## tetragonal In2SbBi (P4mm), under uniaxial strain of +2.25% in the [100] direction
DFT-LDA results
density of states within about 0.2 eV of the Fermi level: 0.311 states/eV per atom
mean Fermi velocity: 6.301 10⁵ m/s

## Sr2Pd4As2SbP (P4mm)
DFT (PBE) results
density of states within about 0.2 eV of the Fermi level: 0.435 states/eV per atom

## cubic Ta3SiGe4 (P-43m)
DFT (PBE) results
density of states within about 0.2 eV of the Fermi level: 0.699 states/eV per atom

## orthorhombic W5Co (Cmmm), at a pressure of 7.5 GPa
r2SCAN+rVV10 results
density of states within about 0.2 eV of the Fermi level: 0.592 states/eV per atom
spin polarisation near the Fermi level: 6.88 %
largest spin moment on one atom: 1.781 μB

## ScZrRu3Ni3 (P-4m2), at 7.5 GPa
DFT (r2SCAN) results
density of states within about 0.2 eV of the Fermi level: 0.890 states/eV per atom

## η-AuSn4 (Ccce), biaxially strained by +1% in the (001) plane, cell otherwise fixed
DFT (PBEsol) results
density of states within about 0.2 eV of the Fermi level: 0.452 states/eV per atom
energy relative to the unstrained cell: 1.778 meV/atom
mean in-plane stress, positive in tension: 1.377 GPa

## tetragonal RuNiAl2 (P4/mmm), (001) biaxial strain, ε = +1%
DFT (PBEsol) results
density of states within about 0.2 eV of the Fermi level: 0.346 states/eV per atom
mean Fermi velocity: 5.331 10⁵ m/s
energy relative to the unstrained cell: 2.369 meV/atom
mean in-plane stress, positive in tension: 3.349 GPa

## rhombohedral CoNi3 (R-3m), under uniaxial strain of -1% in the [0001] direction
DFT-LDA results
density of states within about 0.2 eV of the Fermi level: 1.279 states/eV per atom
mean Fermi velocity: 2.801 10⁵ m/s
spin polarisation near the Fermi level: -72.48 %
largest spin moment on one atom: 1.566 μB
experiment: unstrained CoNi3 (alloy, Fm-3m): ordered moment = 1.9 μB (for Co, neutron diffuse scattering)